| formula | space group | experiment | functional | remark | net spin moment [Bohr magnetons per atom] |
|---|---|---|---|---|---|
| SrLaMn2O5 (strontium lanthanum manganese oxide) | P4/mmm | - | r²SCAN+U | - | 0.00 |
| VWB4 (vanadium tungsten boride) | P6/mmm | - | DFT (r2SCAN) | - | 0.00 |
| KAgPtF6 (potassium silver platinum fluoride) | P3m1 | - | DFT (r2SCAN) | - | 0.00 |
| NaAlS2 (sodium aluminum sulfide) | R-3m | - | DFT (r2SCAN) | - | 0.00 |
| NaV2O3 (sodium vanadium oxide) | Cmc2_1 | - | r²SCAN+U | - | 0.00 |
| KVO3 (potassium vanadium oxide) | Ima2 | - | r²SCAN+rVV10 | - | 0.00 |
| Ba-Pt-Al compound BaPt3Al4 | P4/mmm | - | DFT (r2SCAN) | - | 0.00 |
| RbFeSBr2 | Pbcm | - | r²SCAN+rVV10 | - | 0.00 |
| Ca(ClO4)2 | I-4m2 | - | r²SCAN+rVV10 | - | 0.00 |
| Ni3BeSi4 (nickel beryllium silicide) | R-3m | - | DFT (r2SCAN) | - | 0.00 |
| NiIn2GaO6 (nickel indium gallium oxide) | Amm2 | - | r²SCAN+U | - | 0.00 |
| NaAgMoF6 | P-31c | - | r²SCAN+U | the magnetic order is undecided | 0.22 |
| RbYSe2 (rubidium yttrium selenide) | P6_3/mmc | - | r²SCAN+rVV10 | - | 0.00 |
| CuSnF6 (copper tin fluoride) | P-1 | - | DFT-PBE | - | 0.12 |
| K3TaTe4 | I-43m | - | DFT (r2SCAN) | - | 0.00 |
| Li4CrSbO6 | C2 | - | DFT (r2SCAN) | - | 0.00 |
| KMnO4 (potassium manganese oxide) | I4_1/a | - | r²SCAN+rVV10 | - | 0.00 |
| LiCrSe2 (lithium chromium selenide) | Pnma | - | DFT (r2SCAN) | - | 0.00 |
| Ni2CrOsO6 | R3 | - | r²SCAN+U | the magnetic order is undecided | 0.40 |
| Be2ScF7 (beryllium scandium fluoride) | C2/m | - | DFT (r2SCAN) | - | 0.00 |
| Li9Fe5O14 (lithium iron oxide) | C2 | - | r²SCAN+U | - | 0.00 |
| HfRuSb | F-43m | - | DFT-PBE | - | 0.00 |
| Mn3F8 (manganese fluoride) | P-1 | - | r²SCAN+U | - | 1.18 |
| Na2PtI6 | P-31m | - | r²SCAN+rVV10 | - | 0.00 |
| V2Ru3Ge2 (vanadium ruthenium germanide) | R3m | - | DFT-PBE | - | 0.00 |
| PbBe(OH)4 | P2_1 | - | r²SCAN+rVV10 | - | 0.00 |
| Fe-Pt compound Fe3Pt | R-3m | Fe0.75Pt0.25 (Pm-3m): saturation moment per atom = 2.15 μB | DFT (r2SCAN) | - | 2.29 |
| Li2S (lithium sulfide) | P-62m | - | DFT (r2SCAN) | - | 0.00 |
| LiLuOF2 | P4/nmm | - | DFT (r2SCAN) | - | 0.00 |
| CrSbO4 | Cmmm | - | r²SCAN+U+rVV10 | - | 0.00 |
| CaFe4Au3O12 (calcium iron gold oxide) | Im-3 | - | r²SCAN+U | - | 0.00 |
| Li-Sr-In compound LiSr2In | Fm-3m | - | DFT (r2SCAN) | the magnetic order is undecided | 0.03 |